DFT results

crystal, space group, case, theory, remark, result, measured
Mo4S5Te3, Pm, "neutral S self-interstitial (S_i), 24-atom cell, from the pure elements", r²SCAN+D3(BJ), -, energy of formation 0.75 eV, -
Al4CdSSb4, R3m, "Sb-site Se (Se_Sb) (site 3 of 4), 1 in 16", PBEsol+D3, "doubtful: the moment doesn't fit the electron count, so bands are partly filled on this k-mesh", theoretical widest band gap in the vicinity of the Fermi level 0.484 eV; theoretical energy separation between the highest filled and lowest empty states 0.000 eV, -
GaSc3, Pm-3m, "(311) face, 7.8 Å film", WC, -, vacuum work function 2.78 eV, -
Hg2MgS3, Imm2, -, HSE06, -, lattice parameter a 4.142 Å; b-axis lattice constant 12.36 Å; c-axis length 5.808 Å; calculated density 5.825 g cm⁻³; mean nearest-neighbour distance 2.490 Å; minimum interatomic distance 2.453 Å, -
Cu3IrMg4, P4/mmm, "neutral Ir-site vacancy (V_Ir), 32-atom cell, from the pure elements", BLYP, doubtful: it includes the strain energy of another functional's geometry, energy of formation 1.21 eV, -
CoS6Ti3, R-3, -, PBEsol, -, volume 15.6 Å³/atom, -
F6MgMn2, R-3, "(10-11) face, 9.2 Å film", LDA+U, -, magnetization M 1.11 μB/atom, -
MgPt3, I4/mmm, "neutral Mg-site vacancy (V_Mg), 32-atom cell, Mg-rich", r2SCAN, -, energy of formation 3.18 eV, -
Fe4Ni3, P-1, "neutral Fe vacancy (site 1 of 5), 28-atom cell", r2SCAN, -, density of states N(E) averaged over approximately EF ± 0.4 eV 0.670 states/eV per atom; spin polarization near the Fermi level -58.65 %; net magnetic moment of the simulation cell (spin only) 51.58 Bohr magnetons; maximum site-projected spin moment 3.034 Bohr magnetons, -
cubic BaZrO3, Pm-3m, "P substituting for O, 4.17% P", r2SCAN, -, net magnetic moment of the simulation cell (spin only) 1 Bohr magnetons; maximum site-projected spin moment 0.468 Bohr magnetons, -
Au2Ti, I4/mmm, "(101) face, 6.3 Å film", r2SCAN, -, density of states N(E) averaged over approximately EF ± 0.2 eV 0.730 states/eV per atom; spin polarization near the Fermi level 27.16 %; maximum site-projected spin moment 0.830 Bohr magnetons, -
La3Al2Sn2, Immm, "(100) surface, 11.0 Å film", r²SCAN+SOC, -, theoretical VBM–CBM gap 0.00 eV, -
Y3Ir2Pd, Cmmm, "neutral Pd-on-Ir antisite, 24-atom cell", HSE06, -, density of states N(E) averaged over approximately EF ± 0.4 eV 0.379 states/eV per atom, -
BiBr4Te2, P-1, "Te-site I (I_Te) (site 2 of 2), 1 in 8", PBEsol+D3(BJ), doubtful: it includes the strain energy of another functional's geometry, substitution energy E_sub -0.18 eV, -
In4HgSeTe2, P2/m, "Sb substituting for Hg, 1 in 4", PBEsol, -, density of states N(E) averaged over approximately EF ± 0.4 eV 0.370 states/eV per atom, -
GaGePt, F-43m, "(110) face, 8.4 Å film", LDA, doubtful, density of states N(E) averaged over approximately EF ± 0.2 eV 0.498 states/eV per atom, -
VMnAl2, F-43m, -, PBEsol, -, bulk modulus K 178 GPa, -
HgMg3S4, Pmn2_1, "Mg-site Bi (Bi_Mg) (site 2 of 2), 1 in 12", EV93, -, net magnetic moment of the simulation cell (spin only) 0.993 Bohr magnetons; maximum site-projected spin moment 0.381 Bohr magnetons, -
IrSrZn2, R-3m, -, HSE06, -, density of states N(E) averaged over approximately EF ± 0.2 eV 0.429 states/eV per atom; mean carrier speed at the Fermi energy 5.592 10⁵ m/s, -
CoInNiSb, P2_1, "(100) face, 19.4 Å film", HSE12s, -, density of states N(E) averaged over approximately EF ± 0.2 eV 0.272 states/eV per atom, -
Cu3Au3Ag2In6Sn2, Fmm2, -, PBEsol, -, density of states N(E) averaged over approximately EF ± 0.4 eV 0.302 states/eV per atom; ΔH_mix relative to Au3AgIn3Sn (Pmm2) and Cu3AgIn3Sn (Pmm2) 12.9 meV atom⁻¹, -
Pt5S4Se6, P3m1, -, PET-MAD-S 1.6+D3(BJ) (machine-learned potential), -, G_VRH 28.94 GPa; Young's modulus E in the Hill approximation 72.38 GPa; elastic modulus C11 151.3 GPa; elastic modulus C12 49.91 GPa; elastic modulus C13 28.42 GPa; elastic modulus C33 36.10 GPa, -
Al4Mg5Zn4, P-1, -, SOGGA, -, density of states N(E) averaged over approximately EF ± 0.4 eV 0.397 states/eV per atom, -
In5S2SeTe2, R-3m, "(11-20) face, 6.2 Å film", PBEsol, -, vacuum work function 4.59 eV, -
TaNi4Al5, P4/mmm, -, PET-OMat-S (machine-learned potential), -, E_f -0.58 eV per atom, -
Zr5CuSb3, P63/mcm, "Hf substituting for Zr (8-fold site), 1 in 20", r²SCAN+SOC, doubtful: it includes the strain energy of another functional's geometry, substitution energy E_sub 0.43 eV, -
Ba3O7Sn2, I4/mmm, "Sn-site Bi (Bi_Sn), 1 in 4", r²SCAN+rVV10, -, theoretical energy separation between the highest filled and lowest empty states 0.000 eV, -
As2MoTa, P-3m1, "(10-10) face, 8.6 Å film", r2SCAN, -, vacuum work function 4.63 eV, -
Ag2AuIn, P3m1, -, PBEsol, -, volume 18.2 Å³/atom, -
NiTa2O6, P42/mnm, -, LDA, -, maximum site-projected spin moment 1.504 Bohr magnetons, "ordered moment = 1.93 μB (for Ni, at 2 K, by neutron diffraction, on a powder)"
A15 Cr3Ge, -, "Cr-site Ga (Ga_Cr), 1 in 24", r2SCAN, -, density of states N(E) averaged over approximately EF ± 0.4 eV 0.737 states/eV per atom, -
Ir4Rh, I4/m, "(110) surface, 4.3 Å film", r2SCAN, -, E_surf 3.41 J/m², -